Computed values

Rb3Ti3O(PO4)3(P2O7) in Pca21, on the r2SCAN structure
functional: HSE
calculated direct band gap: 4.40 eV
expt.: band gap = 3.54 eV (orthorhombic, UV-Vis diffuse reflectance)

BaHgS2 in Pmc21
functional: revPBE
calculated direct band gap: 1.30 eV

Cs2HgSn3S8 in P212121
functional: r²SCAN
calculated direct band gap: 2.16 eV
expt.: band gap = 2.72 eV (orthorhombic)

1T-ZrSe2 in P-3m1
functional: vdW-DF2
calculated direct band gap: 1.08 eV
expt.: smallest direct gap = 1.61 eV

LiH3Se2O6 in Pc, structure from r2SCAN relaxation
functional: G0W0@r²SCAN
calculated direct band gap: 7.35 eV
expt.: optical gap = 4.9 eV (single crystal, 293 K, optical absorption edge)

Na2SiO3 in Cmc2_1
functional: B3LYP
calculated direct band gap: 6.24 eV

PbHfO3 (lead hafnium oxide) in Pbam
functional: vdW-DF-cx
calculated direct band gap: 2.63 eV
expt.: band gap = 3.4 eV (perovskite, optical measurement)

rock-salt AgCl in Fm-3m, on the r2SCAN structure
functional: DD-r²SCANH with spin-orbit coupling
calculated direct band gap: 5.37 eV
expt.: smallest direct gap = 5.1 eV (roughly, at an unstated temperature, from the absorption edge)